First-principles data

FeO (space group F-43m, No. 216), lattice parameters set to FeN values by GGA-PBEsol -> average DOS within approximately ±0.2 eV of the Fermi level 0.976 states/eV per atom, average electron speed at the Fermi level 2.794 10⁵ m/s, largest atomic spin magnetic moment 0.000 μ_B; vs expt.: FeO (Fm-3m): ordered moment 4.03 μB (for Fe, for the composition Fe₀.₉₉O, at 8 K, by neutron diffraction, on a powder)
CdPbS2 (space group P4/mmm, No. 123), under 1.5 GPa pressure by BLYP -> average DOS within approximately ±0.2 eV of the Fermi level 0.140 states/eV per atom
GeSiW (space group Cm, No. 8), under uniaxial strain of -1.2% in the [100] direction by GGA-PBEsol -> average DOS within approximately ±0.2 eV of the Fermi level 0.151 states/eV per atom, strain energy 2.861 meV per atom, axial stress under uniaxial loading (tensile positive) -5.492 GPa
CaCdSn2 (space group P4/mmm), -1.2% biaxial strain in the (001) plane by revTPSS -> average DOS within approximately ±0.2 eV of the Fermi level 0.399 states/eV per atom, strain energy 2.585 meV per atom, mean in-plane stress σ∥ (positive = tensile) -1.052 GPa
ordered NiGa0.5Al0.5 (space group Fm-3m, No. 225) by PBEsol+SOC -> average DOS within approximately ±0.2 eV of the Fermi level 0.425 states/eV per atom, average electron speed at the Fermi level 7.169 10⁵ m/s
δ′-NNb, NiAs-type before relaxation by DFT-LDA -> average DOS within approximately ±0.2 eV of the Fermi level 0.288 states/eV per atom, average electron speed at the Fermi level 4.779 10⁵ m/s, ΔE relative to the WC-type structure 151.8 meV per atom
rhombohedral Sb (space group R-3m, No. 166), under uniaxial strain of +0.5% in the [11-20] direction by WC (remark: doubtful) -> average DOS within approximately ±0.2 eV of the Fermi level 0.084 states/eV per atom
hcp K by GGA-PBE -> average DOS within approximately ±0.2 eV of the Fermi level 0.755 states/eV per atom
KO2SSb (space group P4mm, No. 99) by GGA-PBE (remark: doubtful) -> average DOS within approximately ±0.2 eV of the Fermi level 0.299 states/eV per atom
CRe2SiY (space group Cmcm, No. 63), under uniaxial strain of +1.5% in the [001] direction by vdW-DF-cx -> average DOS within approximately ±0.2 eV of the Fermi level 0.474 states/eV per atom
Co2FePt (space group Pmmm, No. 47) by r²SCAN -> average DOS within approximately ±0.2 eV of the Fermi level 0.820 states/eV per atom, average electron speed at the Fermi level 3.332 10⁵ m/s, DOS spin polarization near EF -66.58 %, largest atomic spin magnetic moment 2.905 μ_B
L12 Al3Sc by LAK -> average DOS within approximately ±0.2 eV of the Fermi level 0.272 states/eV per atom
CTi (space group Fm-3m, No. 225), lattice parameters set to VC values by optB86b-vdW -> average DOS within approximately ±0.2 eV of the Fermi level 0.137 states/eV per atom
Co4MoNb (space group F-43m, No. 216), under uniaxial strain of +3% in the [111] direction by PW91 -> average DOS within approximately ±0.2 eV of the Fermi level 1.764 states/eV per atom
B2 MnNi (space group Pm-3m, No. 221), lattice parameters set to NiGa values by DFT-LDA -> average DOS within approximately ±0.2 eV of the Fermi level 0.895 states/eV per atom, average electron speed at the Fermi level 3.119 10⁵ m/s, DOS spin polarization near EF -50.77 %, largest atomic spin magnetic moment 3.206 μ_B
Ag5Li3 (space group P3m1, No. 156) by rSCAN -> average DOS within approximately ±0.2 eV of the Fermi level 0.311 states/eV per atom